Task: estimate the r2SCAN result for AgBr$_{2}$Cl in No. 11.
Answer: V/N 28.2 Å3/atom

Q: What does r2SCAN give for LiCuGe in No. 129?
A: The V/N is 15.8 Å3/atom.

Q: What does r2SCAN give for CsCO$_{2}$F in No. 11?
A: The V/N is 21.7 Å3/atom.

Q: What does r2SCAN give for Ca3N2 in C2/m?
A: The V/N is 17.1 Å3/atom.

Task: estimate the r2SCAN+rVV10 result for CdSiP2 in I-42d.
Answer: V/N 21.1 Å3/atom

Task: estimate the r2SCAN+U result for YMoO$_{3}$ in No. 62.
Answer: V/N 12.4 Å3/atom

Task: estimate the r2SCAN+rVV10 result for B1 lithium bromide.
Answer: V/N 20.1 Å3/atom
Measurements on it find a volume of 20.81 Å³/atom (diffraction).

Task: estimate the r2SCAN result for AlB2-type YB2 in P6/mmm.
Answer: V/N 12.2 Å3/atom
Experimentally, it has a volume of 12.12 Å³/atom (diffraction).

Task: estimate the r2SCAN result for Fe$_{5}$Ir$_{3}$ in No. 65.
Answer: V/N 13.2 Å3/atom

Q: What does r2SCAN give for KNa(OH)2 in P21/m?
A: The V/N is 12.2 Å3/atom.

Q: What does r2SCAN give for Sc6Fe2In in Immm?
A: The V/N is 21.0 Å3/atom.

Q: What does r2SCAN+U give for orthorhombic chromium molybdate?
A: The V/N is 16.1 Å3/atom.

Q: What does r2SCAN give for ordered ZnTe$_{0.5}$S$_{0.5}$ in No. 122?
A: The V/N is 23.7 Å3/atom.

Task: estimate the LAK result for SrBe2P2 in P-3m1.
Answer: V/N 17.7 Å3/atom

Task: estimate the r2SCAN result for La$_{2}$Cu$_{6}$P$_{5}$ in No. 139.
Answer: V/N 16.3 Å3/atom

Task: estimate the r2SCAN+U result for GeV$_{2}$O$_{6}$ in No. 136.
Answer: V/N 9.6 Å3/atom

Task: estimate the r2SCAN+rVV10 result for Zr2N2S in P63/mmc.
Answer: V/N 14.5 Å3/atom
As measured, it has a volume of 14.47 Å³/atom (diffraction).

Q: What does r2SCAN give for Zr5H8 in I4/m?
A: The V/N is 10.5 Å3/atom.

Task: estimate the r2SCAN+U result for double perovskite barium magnesium tungstate.
Answer: V/N 13.4 Å3/atom
In experiments on it, the volume is 13.32 Å³/atom (diffraction).

Q: What does r2SCAN give for SrAl$_{2}$Se$_{4}$ in No. 15?
A: The V/N is 27.9 Å3/atom.

Task: estimate the r2SCAN result for ZrTiN in No. 59.
Answer: V/N 14.4 Å3/atom

Q: What does r2SCAN give for B2 TaRu in Pm-3m?
A: The V/N is 15.8 Å3/atom.
Experiment gives TaRu (Pm-3m) a volume of 16.19 Å³/atom (diffraction).

Q: What does r2SCAN give for Sr$_{2}$IrO$_{4}$ (distrontium iridium tetroxide) in No. 139?
A: The V/N is 13.8 Å3/atom.
When Sr2IrO4 (I41/acd) is measured, the volume is 13.89 Å³/atom (diffraction).

Task: estimate the r2SCAN result for Li$_{2}$SbF$_{5}$ in No. 8.
Answer: V/N 13.8 Å3/atom